Calculated properties

Calculations on a 2D form of Hf<sub>3</sub>S<sub>5</sub>Te with PBE yield a lattice parameter a of 6.401 Å and an out-of-plane distance between the outermost atoms of 3.327 Å.
Calculations on lithium at the magnesium position (Li<sub>Mg</sub>) (site 1 of 2) in MgZn<sub>2</sub>O<sub>3</sub> (space group P3m1) (1/6 substitution) with r2SCAN yield a lattice parameter a of 3.251 Å, a unit-cell edge length c of 15.41 Å, a mean distance between the dopant and its 4 nearest neighbours of 1.985 Å and an atomic volume change ΔΩ/Ω<sub>0</sub> of -0.877 %.
Calculations on NbSe<sub>2</sub> (niobium diselenide) (space group P6<sub>3</sub>/mmc) with PBE+D3(BJ) yield a lattice parameter a of 3.420 Å, a unit-cell edge length c of 12.14 Å, a ρ of 6.774 g/cm³, an average nearest-neighbor distance of 2.590 Å and an average interlayer spacing of 6.070 Å. In the lab, it shows a = 3.446, c = 12.554 Å (powder X-ray diffraction) and a density of 6.28 g/cm³.
Calculations on rock salt indium antimonide with PBEsol yield a lattice parameter a of 6.037 Å, a ρ of 7.143 g/cm³, an average nearest-neighbor distance of 3.018 Å and an average distance between In and its 6 nearest neighbours of 3.018 Å. When InSb (F-43m) is measured, the density is 5.775 g/cm³ (298 K).